Simulation summary

Q: What does G0W0 with spin-orbit coupling give for Cd3Te2S (Cc, #9)?
A: The theoretical band gap is 1.52 eV.

Q: What does r²SCAN+rVV10 give for Cu2AgAsTe4 (I-4, #82)?
A: The volume is 27.6 Å³/atom.

Task: estimate the r²SCAN+U with independent particles and r²SCAN+U's gap result for gadolinium tungsten oxide (Gd2W3O12) (Pbcn, #60).
Answer: Abbe number 25.7, spread of the onset of absorption between polarisations 0.03 eV, electronic permittivity by independent particles 3.09, absorption coefficient at 589 nm 0.00 per μm and limiting solar efficiency of a film 30 nm thick 0.0 %

Q: What does r²SCAN give for the (1 0 0) face of scandium gallium antimonide (Sc5Ga2Sb2) (Cmce, #64)?
A: The work function is 4.47 eV.

Q: What does r²SCAN+U give for monoclinic NiNaO2 (temperature: 300, grain: 20)?
A: The share of the heat-carrying phonons' scattering that is by four-phonon collisions at 300 K by the Boltzmann equation in r2SCAN+U is 8.1 % and the free path beyond which half of the heat is carried at 300 K by the Boltzmann equation in r2SCAN+U is 18.5 nm.

Task: estimate the r²SCAN result for potassium copper tantalum sulfide (KCu2TaS4) (Ama2, #40).
Answer: energy of formation -1.01 eV/atom

Task: estimate the BSE on r²SCAN result for AlPO4 (I-4).
Answer: linear dichroism of the O K edge 0.48 Mb and depth of the O K edge's first peak under the conduction band by the Bethe-Salpeter equation 0.5 eV

Q: What does r²SCAN+DMFT at 600 K with a fixed double counting, paramagnetic, with an assumed rate for phonons give for alpha-Ga5Fe6?
A: The resistivity at 600 K by DMFT is 172 μΩ cm and the Seebeck coefficient at 600 K by DMFT is -4.6 μV/K.

Task: estimate the r²SCAN result for the (2 1 1) face of silver zirconium telluride (Ag3ZrTe4) (P-43m, #215).
Answer: surface energy 0.39 J/m2

Q: What does r²SCAN give for yttrium indium nitride (Y3InN2) (P63/mmc, #194) (remark: without scattering by electrons; metallic, and in good metals electrons carry most of the heat; the lattice part leaves out scattering by electrons, so may be too high)?
A: The electronic thermal conductivity by Wiedemann Franz at 300 K (PBEsol) is 27.00 W/(m K), the lattice thermal conductivity along a at 300 K by the Boltzmann equation in r2SCAN is 5.98 W/(m K), the lattice thermal conductivity along b at 300 K by the Boltzmann equation in r2SCAN is 5.98 W/(m K), the lattice thermal conductivity along c at 300 K by the Boltzmann equation in r2SCAN is 3.23 W/(m K), the mean lattice thermal conductivity with one isotope of each element at 300 K by the Boltzmann equation in r2SCAN is 5.07 W/(m K) and the lattice thermal conductivity in its best direction at 300 K by the Boltzmann equation in r2SCAN is 5.98 W/(m K).

Task: estimate the r²SCAN result for the (10-12) face of Cu2BaGeS4 (P3121, #152).
Answer: ionization energy 4.96 eV

Q: What does HSE give for barium gallium oxide (Ba3Ga2O6) (I4/mmm, #139)?
A: The theoretical band gap is 2.42 eV.

Task: estimate the r²SCAN result for the (2 1 2) face of erbium nickel rhodium boride (ErNiRh2B) (P4/mmm, #123) (NSP calculation).
Answer: work function 4.16 eV

Task: estimate the HSE result for SnZnGeAsP (P1, #1).
Answer: theoretical band gap 0.39 eV

Task: estimate the r²SCAN+U with independent particles and r²SCAN+U's gap, at long wavelengths result for calcium vanadium oxide (CaVO2) (R-3m, #166).
Answer: long-wave birefringence by independent particles 0.098 and long-wave refractive index by independent particles 2.22

Task: estimate the r²SCAN+U result for BaV4O9 (P4/n).
Answer: theoretical least direct gap 2.38 eV

Task: estimate the HSE result for strontium zirconium nitride (Sr4ZrN4) (P-1, #2).
Answer: theoretical least direct gap 1.92 eV

Task: estimate the r²SCAN, with half a hole result for Sc4NCl5 (C2/m, #12) (element: N, hole: half).
Answer: first inflection of the N K edge with half a hole 398.3 eV, first peak of the N K edge with half a hole 398.9 eV, cross-section at the first peak of the N K edge with half a hole 1.552 Mb and tallest peak of the N K edge with half a hole 401.1 eV

Task: estimate the r²SCAN result for intermetallic CeCoZn2 (Cmcm, #63) (remark: the magnetic order is undecided).
Answer: largest atomic moment 0.31 μB, magnetisation 0.00 T, size of the spin polarisation at Fermi level 9 % and lead of parallel spins over the best other order 0.0 meV per magnetic atom

Task: estimate the r²SCAN result for Cs3BS3 (P21/c, #14).
Answer: volume 34.1 Å³/atom
As measured, it has a volume of 33.02 Å³/atom (diffraction).

Task: estimate the r²SCAN+U result for magnesium iron bromide (MgFeBr4) (P-1, #2).
Answer: density 4.02 g/cm³ and energy above competing phases 0 meV/atom

Q: What does r²SCAN+rVV10 give for intermetallic NbAu3 (I4/mmm, #139)?
A: The bulk modulus is 195 GPa.

Q: What does r²SCAN, for the best-conducting or the mean polarisation give for scandium nitride (Sc2N) (R-3m, #166) (remark: above a zero of ε1 at 2.45 eV that is too damped to count)?
A: The energy of the lowest plasmon for the best-conducting or the mean polarisation is 12.59 eV.

Task: estimate the phonons alone in PBEsol, at 300 K, with spin-orbit coupling result for scandium bismuth oxide (Sc2BiO) (P4/nmm, #129).
Answer: phonon-limited resistivity at 300 K, with spin-orbit coupling 44.97 μΩ cm and mean free path of electrons at 300 K, with spin-orbit coupling 4.6 nm